First-principles data

Crystal; Space group; Case; Functional; Result; experiment
Ge₂N₂O; Cmc2₁; -; DFT-LDA; volume 13 Å³ per atom; volume 13.68 Å³/atom (diffraction)
Sc₃PtAu₂; P4/mmm; -; HSE06 hybrid DFT; volume 19 Å³ per atom; -
W₂MoVTe₈; P3m1; +0.75% biaxial strain in the (0001) plane; r2SCAN+rVV10; net moment 0.1 μB per atom; -
CoPtCu₂Al₄; P4mm; -; DFT (PBEsol); volume 13 Å³ per atom; -
C₁₁H₁₇NSe₃; P1; -; rVV10; volume 10 Å³ per atom; -
ilmenite-type zinc metasilicate; -; +1% biaxial strain in the (10-10) plane; HSE06 hybrid DFT; computed band gap 5.7 eV; -
InBN₂; P3m1; -; r2SCAN meta-GGA; mean electron mass 0.20 electron masses; -
Ba₂AgPd₃Al₄; P4̄m2; -; HSE06 hybrid DFT; computed band gap 0.0 eV; -
CaFeO₂; P4/mmm; -; optB88-vdW; "density of states within about 0.2 eV of the Fermi level 0.465 states/eV per atom; mean Fermi velocity 3.480 10⁵ m/s; spin polarisation near the Fermi level -64.46 %; largest spin moment on one atom 2.777 μB"; -
Au₂Al₂SeS₃; C2; -; DFT (PBEsol); static permittivity 13; -
InGa₃Al₂N₆; C222; -; PET-OMAD-S (machine-learned potential); bulk modulus 176 GPa; -
Ag₃Sn₂; C2/m; -; DFT (PBEsol); volume 21 Å³ per atom; -